Compound	Symmetry	Case	measured	Functional	Remark	Result
orthorhombic lanthanum scandate	-	-1% isotropic strain within the (001) plane	unstrained LaScO3 (Pnma): band gap 6.0 eV (onset of optical conductivity)	DFT-PBEsol	-	calculated band gap 3.90 eV
ordered In0.5Al0.125Ga0.375P0.75As0.25	No. 6	-2.4% isotropic strain within the (001) plane	-	DFT-PBE	-	unit-cell edge length a 6.908 Å; lattice parameter b 3.991 Å; length of lattice vector c 13.80 Å; crystal density 4.566 g/cm³; average nearest-neighbor distance 2.448 Å; minimum first-shell distance around Ga 2.377 Å
ordered PbZr0.5Ti0.5O3	No. 99	-1.2% isotropic strain within the (100) plane	-	CHGNet 0.3.0 (machine-learned potential)	-	atomic volume 14.4 A^3/atom
ordered Ta0.5Nb0.5N	No. 174	-2.4% isotropic strain within the (0001) plane	-	DFT-PBE	-	ε_zz (z normal to the (0001) plane) 1.392 %
NiCoTe2	No. 164	-	-	DFT-r2SCAN	without LO-TO splitting	highest Γ-point phonon frequency 204 cm^-1
MgZnCl4	C2/m	+2.4% biaxial strain in the (100) plane	-	PBE+D3(BJ)	-	atomic volume 22.3 A^3/atom
ordered Hf0.5Ti0.5B	No. 26	-4.5% isotropic strain within the (001) plane	-	DFT-PBEsol	-	unit-cell edge length a 2.981 Å; lattice parameter b 4.524 Å; length of lattice vector c 6.444 Å; crystal density 9.476 g/cm³; average nearest-neighbor distance 2.071 Å; minimum first-shell distance around Hf 2.398 Å
rock-salt SrTe	Fm-3m	+1.6% biaxial strain in the (001) plane	-	DFT-PBEsol	-	lowest optical phonon frequency at Γ (imaginary shown as negative) 105.9 cm^-1
rock-salt ErSb	Fm-3m	-	volume 28.46 Å³/atom (diffraction)	PET-OMat-S (machine-learned potential)	-	atomic volume 29.2 A^3/atom
ordered GeSe0.75S0.25	No. 221	-	-	MACE-MPA-0 (machine-learned potential)	-	K_0 63 GPa
B3 magnesium sulfide	-	uniaxial strain ε = +1.5% along [111]	unstrained MgS (Fm-3m): volume 17.61 Å³/atom (diffraction)	SevenNet-0+D3(BJ) (machine-learned potential)	-	atomic volume 22.4 A^3/atom
ordered YAlGe0.75Si0.25	No. 38	+1% isotropic strain within the (001) plane	-	DFT (LDA)	-	calculated band gap 0.00 eV
HfZr3O8	P-4m2	+2.4% uniaxial strain along [001]	-	DFT-PBE	-	conduction-band effective mass 0.96 m_e
titanium monosilicide	No. 65	-	-	DFT-PBEsol	-	density of states within about 0.2 eV of the Fermi energy 0.548 states/eV per atom; average band velocity magnitude at E_F 4.359 10⁵ m/s
sinoite (disilicon dinitride oxide)	-	-1.5% isotropic strain within the (001) plane	unstrained Si2N2O (Cmc21): volume 11.70 Å³/atom (diffraction)	PET-MAD-S 1.6 (machine-learned potential)	-	atomic volume 11.6 A^3/atom
Ni2CoFe	No. 160	-	-	MEAM (force field)	-	elastic modulus C11 300.0 GPa; elastic modulus C12 145.7 GPa; elastic modulus C13 99.37 GPa; elastic modulus C33 368.4 GPa; elastic modulus C44 24.23 GPa
InGaPAs	R3m	-	-	DFT-PBEsol	-	E_f -0.26 eV atom⁻¹
SZO	No. 62	uniaxial strain ε = -1% along [010]	-	DFT (LDA)	doubtful	harmonic mean of the directional hole effective masses 3.464 m_e
WTeO6	P4/mmm	-	-	DFT-PBEsol	without LO-TO splitting	highest Γ-point phonon frequency 995 cm^-1
VHf3Se8	-	freestanding sheet	-	DFT-PBE	doubtful	density of states within about 0.2 eV of the Fermi energy 0.527 states/eV per atom
HfZrCN	Pm	-1% uniaxial strain along [010]	-	DFT-PBEsol	-	unit-cell edge length a 5.622 Å; lattice parameter b 3.211 Å; length of lattice vector c 10.78 Å; crystal density 10.25 g/cm³; average nearest-neighbor distance 2.266 Å; minimum first-shell distance around C 2.264 Å
zinc silicon nitride	No. 160	-	-	mBJ	-	harmonic mean of the directional hole effective masses 0.782 m_e
ordered Ge0.25Si0.75	No. 115	-4.5% biaxial (001) strain at constant perpendicular cell length	-	DFT-HSE06	-	calculated band gap 0.49 eV
ordered Sn0.25Ge0.25Si0.5O2	No. 5	-2% isotropic strain within the (010) plane	-	PBE0@PBE	-	calculated band gap 6.10 eV
MgSr2BaGe2O8	No. 164	-	-	rigid-ion Morse (force field)	-	atomic volume 14.4 A^3/atom
AlInN2	R-3m	-	-	TPSS	-	atomic volume 10.6 A^3/atom
rock salt sodium iodide	-	uniaxial strain ε = -3% along [111]	-	MACE-MPA-0 (machine-learned potential)	-	lowest optical phonon frequency at Γ (imaginary shown as negative) 98.60 cm^-1
ZrHf2SiO8	Pm	-	-	DFT-r2SCAN	-	atomic volume 11.4 A^3/atom
ZrNiLi2O4	No. 12	-2.4% [010] uniaxial strain, lateral dimensions fixed	-	DFT-PBE	-	average nearest-neighbor distance 2.051 Å; minimum first-shell distance around Ni 2.111 Å; distance from nickel to the furthest atom in its first coordination sphere 2.130 Å
ordered NiIn0.5Al1.5	No. 42	-	-	vdW-DF	-	density of states within about 0.2 eV of the Fermi energy 0.412 states/eV per atom
rock salt beryllium selenide	-	-	-	GFN1-xTB (tight binding)	-	VRH shear modulus G 86.49 GPa; Hill-averaged Young's modulus 201.4 GPa; energy relative to zinc blende 754.6 meV atom⁻¹; isotropic Poisson ratio (VRH) 0.164; aggregate compressional wave velocity V_P 6.651 km/s; transverse acoustic velocity v_T in polycrystalline form 4.215 km/s
As2Te2S	R3m	-	-	r²SCAN+rVV10	-	conduction-band effective mass 0.10 m_e